* LaSiO3 (space group P21/c): r2SCAN bulk modulus 35 GPa
* monoclinic Si3O4 (space group C2): r2SCAN formation energy -2.4 eV/atom
* trigonal MgRh2Sn2 (11-20) (space group P-3m1), sites: 2: RPA, on RPBE's structures adsorption energy of CO in the RPA -1.27 eV
* trigonal Hf2Au4N (0001) (space group P-3m1): r2SCAN surface energy 0.7 J/m2
* trigonal Ba2AlTaO6 (space group P-3m1): HSE06 net magnetic moment 0.0 μB/atom
* trigonal PdPtIn2 (01-16) (space group P-3m1): r2SCAN work function 4.5 eV
* hexagonal Ba2Ir (11-21) (space group P6_3/mmc): r²SCAN+rVV10 surface energy 0.2 J/m2
* monoclinic BiScO4 (101) (space group P2/c): DD-RSH-CAM, as a correction to r²SCAN+rVV10 (remark: about 1.3 eV less on a face of like energy) ionisation energy by DD-RSH-CAM 8.73 eV, electron affinity by DD-RSH-CAM 5.25 eV
* orthorhombic SrSnGe (space group Pnma): r²SCAN+rVV10 formation energy -0.5 eV/atom
* trigonal Mg3Ta4O12F2 (space group P3): r2SCAN bulk modulus 141 GPa
* trigonal La3Al8C8 (0001) (space group P-3m1): r2SCAN work function 2.3 eV
* Sr5PbGaN3 (space group Pnma): HSE06 calculated band gap 0.1 eV
* orthorhombic Pb5Ti4O13 (space group Pmmn): r²SCAN+rVV10 volume 13 Å³/atom
* Ba6VMo5O24 (space group P-1): r²SCAN+U (remark: the magnetic order is undecided) largest atomic moment 0.59 μB, magnetisation 0.02 T, lead of parallel spins over the best other order 0.0 meV per magnetic atom
* orthorhombic Cu2ZnSnSe2S2 (space group Fmm2): r2SCAN bulk modulus 70 GPa
* orthorhombic InVO4: r²SCANh formation energy -2.3 eV/atom
* orthorhombic SmPd2Pb (space group Pmma): r2SCAN bulk modulus 82 GPa
* orthorhombic Zn3BeTe4 (space group Pmn2_1): r²SCAN+rVV10 density 5.59 g/cm³, energy above competing phases 10 meV/atom, cohesive energy 2.87 eV/atom
* rhombohedral ScIrO3 (space group R-3), Y_Sc defect: r²SCAN, against HSE06's band edges defect's donor level, below the conduction-band bottom 3.00 eV, defect's deepest level, from the nearer band edge 0.35 eV
* trigonal KYTh2O6 (space group P-3m1): r2SCAN shear modulus 50 GPa, Young's modulus 128 GPa
* h-YInO3 (11-20), slab: large: the study of adsorption in HSE06 (starting from r²SCAN's structures) adsorption energy of OH by HSE06 1.46 eV
* zinc-blende PbTe: r²SCAN+rVV10 volume 47 Å³/atom; vs experiment: PbTe (Fm-3m): volume = 33.36 Å³/atom (120 K, diffraction)
* tetragonal CdMoTeO6 (space group P-42_1m): r²SCAN+rVV10 hole self-trapping energy 0.55 eV, depth of the self-trapped hole's level 1.55 eV
* double perovskite Ba2YReO6 (100): r2SCAN (remark: on the BaO side of (100), with the saddle 0.10 eV below the gas) barrier to splitting gaseous H2 in r2SCAN 0 eV
* monoclinic Cs7Ca2H11 (space group C2/m): r²SCAN+rVV10 shear modulus 8 GPa, Young's modulus 21 GPa
* tetragonal Cu2WTe4 (space group P-42c): r²SCAN+rVV10 formation energy 0.0 eV/atom
* tetragonal PbHf3Si4O16 (space group P-4m2): HSE06 calculated band gap 3.5 eV
* trigonal Zr10Sn3Ge4 (space group P31m), no spin: r2SCAN shear modulus 70 GPa, Young's modulus 176 GPa
* CuAlSn2P4 (space group I-4): r2SCAN volume 22 Å³/atom
* orthorhombic CaMgPO3N (space group Pnma): PBEsol, at the ground state's structure estimated depth of Ce³⁺'s 5d level below the conduction band 0.94 eV
* monoclinic YCI (space group C2/m): r²SCAN+D4 bulk modulus 27 GPa; vs experiment: bulk modulus = 37 GPa (layered monoclinic C2/m, 300 K, neutron powder diffraction under pressure)
* orthorhombic Pt2SnSb (102) (space group Pmmn): r2SCAN surface energy 0.9 J/m2